DFT results

| compound | space group | case | method | V/N [Å³/atom] | expt. |
|---|---|---|---|---|---|
| CuBiOTe | P4/nmm | +1% biaxial strain in the (001) plane | PBE | 20.2 | - |
| O8 Ti3 Zr1 | Cmmm, #65 | - | rigid-ion Morse (force field) | 11.0 | - |
| TaVN2 | P3m1 | at 1.5 GPa | PBE | 11.8 | - |
| Ge1 Mg1 P2 | R-3m, #166 | - | PET-OMat-S (machine-learned potential) | 18.1 | - |
| O4 Ti1 Zr1 | P4/mmm, #123 | - | r²SCAN | 10.1 | - |
| In4AlPSb4 | P4mm | - | PET-OMAD-S (machine-learned potential) | 25.7 | - |
| Au1 Pd3 Sn2 | P-3m1, #164 | +2% uniaxial strain along [1-100] | PBEsol | 17.1 | - |
| As4 Ga5 P1 | R3m, #160 | - | GFN1-xTB (tight binding) | 23.7 | - |
| zinc-blende ZnS | F-43m, #216 | - | LDA | 18.7 | volume 20.51 Å³/atom (diffraction) |
| Ag3Cu3Sn2 | P-6m2 | - | PBEsol | 16.1 | - |
| Al2 Ni1 Ru1 | P4/mmm, #123 | +0.8% uniaxial strain along [001] | RPBE | 13.2 | - |
| Zr2Si2SO7 | Cm | - | SCAN | 12.3 | - |